Experiment gives Cu2CdSnSe4 (I-42m) a volume of 24.26 Å³/atom (diffraction). PBEsol gives stannite-type copper cadmium tin selenide an average volume per atom of 24 Å^3/atom.

PBEsol gives Cd₁₀SSe₈Te (space group Cm) a formation energy of -0.5 eV/atom.

PET-OMat-S (machine-learned potential) gives Gd2Pd2Pb (space group P4/mbm) a formation energy of -0.8 eV/atom.

PBEsol predicts that HfSi₄Ti₂Zr (space group Pm) (+1% biaxial strain in the (010) plane) has a longest Zr bond length in the first coordination shell of 2.936 angstrom and an out-of-plane strain normal to (010) of -0.752 %.

PBE gives germanium-II a N(E) within ~0.2 eV of E_F of 0.417 states/eV per atom and a mean Fermi velocity ⟨v_F⟩ of 13.08 10⁵ m/s.

PBEsol predicts that Bi₂CoO₆Ru (space group C2/m) (at 3 GPa) (remark: doubtful) has an average volume per atom of 11 Å^3/atom.

PBE predicts that Cl₆CsMg₂Rb (space group P6̄m2) has a formation energy of -2.0 eV/atom.

PBEsol gives lead zirconate titanate 50/50 (space group P4/mmm) (on the lattice of Ba2ZrTiO6) (remark: without LO-TO splitting) a highest Γ-point phonon frequency of 742 cm⁻¹.

PBEsol gives AlGaN₂ (space group P3m1) (-1.5% uniaxial strain along [1-100]) an average volume per atom of 11 Å^3/atom.

BLYP gives GeO₄Ti (space group F4̄3m) (at 3 GPa) a calculated smallest direct gap of 4.239 eV.

PBE+U predicts that KLi₂Mn₆O₁₂ (space group P3̄) has a magnetic moment per atom of 1.0 μ_B/atom.

r2SCAN gives BCGa (space group P6̄m2) a formation energy of 0.3 eV/atom.

SevenNet-0 (machine-learned potential) gives HfNbO₈Ti₂ (space group Cmm2) a polycrystalline shear modulus in the Voigt-Reuss-Hill approximation of 80.45 GPa, a polycrystalline Young's modulus (Hill) of 212.8 GPa, a ν_VRH of 0.322, a longitudinal sound velocity v_l (polycrystalline) of 7.219 km/s, a S-wave velocity of the polycrystalline material of 3.696 km/s and a θ_D from elastic constants of 544.0 K.

r2SCAN+D3(BJ) predicts that GaIn₃SSe₃ (space group P3m1) (+2% biaxial strain in the (0001) plane, other dimensions held) has a strain energy of 6.727 meV/atom and an average in-plane stress (σ_xx + σ_yy)/2 (tensile > 0) of 1.873 GPa.

When TiO2 (anatase, I41/amd) is measured, the electron mass is 1 m_e (approximate). mBJ predicts that rutile TiO2 (space group P42/mnm) (remark: doubtful) has a m_e* of 0.86 m_e.

HSE06@PBE predicts that SrPSe3 (space group P21/c) (-0.75% biaxial strain in the (001) plane) has a calculated smallest direct gap of 3.076 eV.